Task: estimate the LDA result for aluminum nitride (F-43m).
Answer: calculated lowest direct bandgap 4.388 eV
Experiment gives AlN (F-43m) a smallest direct gap of 5.93 eV (film, spectroscopic ellipsometry).